Task: estimate the PET-OMat-S (machine-learned potential) result for CaCo4Si4Zr [C2/m] (-0.75% [010] uniaxial strain).
Answer: cell volume per atom 14 Å^3/atom

Q: What does PBE0@PBE give for an isolated sheet of Bi3SbSe6 (uniaxially strained in-plane by +2%, normal to a shortest lattice vector) (remark: doubtful)?
A: The CBM depth below vacuum is 4.7 eV.

Q: What does GW (G0W0 from PBE) give for S2W [P63/mmc] ((0001) biaxial strain, ε = +2.4%)?
A: The calculated electronic band gap is 1.2 eV.
Measurements on unstrained S2W (2H, P63/mmc) find a band gap of 1.35 eV (bulk).

Task: estimate the non-SCC DFTB (tight binding) result for high quartz (O2Si) ((10-10) biaxial strain, ε = +2%).
Answer: cell volume per atom 13 Å^3/atom
As measured, unstrained O2Si (P6222) has a volume of 13.23 Å³/atom (diffraction).

Task: estimate the HSE result for InN3Sc2 [I4/mmm].
Answer: calculated electronic band gap 1.6 eV

Task: estimate the MACE-MPA-0 (machine-learned potential) result for HfO4Ta [I41/a].
Answer: energy per atom referenced to the R-3m structure -32.90 meV/atom

Q: What does GGA-PBEsol give for MnCoNi2 [Pmmm] (-1% uniaxial strain along [100])?
A: The maximum first-shell bond length around cobalt is 2.468 angstrom and the average transverse strain is 0.239 %.

Q: What does GGA-PBEsol give for ordered Si0.5Ge0.5 [P-6m2]?
A: The Hill shear modulus is 52.44 GPa, the E_Hill is 129.5 GPa, the C11 is 156.2 GPa, the C12 is 55.67 GPa and the C13 is 32.64 GPa.

Task: estimate the GGA-PBEsol result for HfO8PbSi2 [Imm2].
Answer: directionally averaged hole effective mass (harmonic mean) 1.704 m_e

Task: estimate the GGA-PBE result for HgZnBiBr [P3m1].
Answer: crystallographic density Dx 6.497 g cm⁻³, mean distance to the closest neighbouring atom 2.740 angstrom, lattice parameter a 4.692 angstrom, lattice parameter c 7.439 angstrom and Br-site bond length averaged over the 4 nearest neighbours 3.028 angstrom

Q: What does GGA-PBE give for AuLiO2 [C2/c]?
A: The E_f is -0.9 eV atom⁻¹.

Q: What does LDA give for h-BN [P63/mmc] (-1.6% uniaxial strain along [1-100])?
A: The strain-induced change in total energy is 6.114 meV/atom and the uniaxial stress (+ tensile, − compressive) is -13.99 GPa.